We ran r2SCAN on cubic Pb₂MgWO₆ and found that its harmonic mean of the directional hole effective masses is 0.489 m_e.
When unstrained CdF2 (Fm-3m) is measured, the band gap is 7.8 eV (an indirect gap, at an unstated temperature). We ran HSE06@PBE on fluorite CdF₂ (Fm3̄m) (-1.6% biaxial strain in the (001) plane) and found that its calculated band-gap energy is 5.14 eV.
When lithium scandium sulfide (LiScS₂) (R3̄m) is calculated with PBEsol, the calculated smallest valence-to-conduction band gap at the same k-point is 2.365 eV.
When InN (P63mc) at ambient pressure is measured, the band gap is 0.7 eV (photoluminescence). We ran HSE06+D3(BJ) on wurtzite InN (at 10 GPa) and found that its calculated band-gap energy is 1.01 eV.
When WTaC2 (P3m1) is calculated with r2SCAN, the D(E) averaged from about 0.2 eV below to about 0.2 eV above EF is 0.575 states/eV per atom, the mean carrier speed at the Fermi energy is 3.827 10⁵ m/s, the direction-averaged ωp is 4.467 eV, the intraband plasma frequency ωp (E ∥ ab) is 3.437 eV, the ħω_p,c is 6.019 eV and the bulk resistivity × MFP, directional mean is 11.40 10⁻¹⁶ Ω m².
When niobium tantalum ruthenium carbide (NbTaRuC) (P6̄m2) is calculated with PET-MAD-S 1.6 (machine-learned potential), the min. optical phonon freq. at Γ (imag. as negative) is 34.62 1/cm.
We ran PW91 on calcite CaCO₃ (+0.8% biaxial strain in the (0001) plane) and found that its E(ε) − E(0) is 0.640 meV/atom and its average in-plane stress (σxx + σyy)/2 (tensile > 0) is 1.010 GPa.
When Mg2Si (Fm-3m) (-1% biaxial strain in the (110) plane) is calculated with PBEsol, the min. optical phonon freq. at Γ (imag. as negative) is 260.1 1/cm.
When SnZnO2 (I-42d) is calculated with AM05, the calculated band-gap energy is 0.23 eV.
When ordered Ge₀.₇₅Si₀.₂₅ (P3m1) (-1.5% biaxial strain in the (0001) plane) is calculated with PBEsol0, the calculated smallest valence-to-conduction band gap at the same k-point is 1.433 eV.
We ran PBEsol on hexagonal Ag₂O (P3̄m1) (remark: doubtful) and found that its electrical resistivity at 300 K is 35.1 μΩ·cm.
We ran PBEsol on dolomite (CaMgC₂O₆) (-2% biaxial strain in the (0001) plane) and found that its calculated smallest valence-to-conduction band gap at the same k-point is 5.379 eV.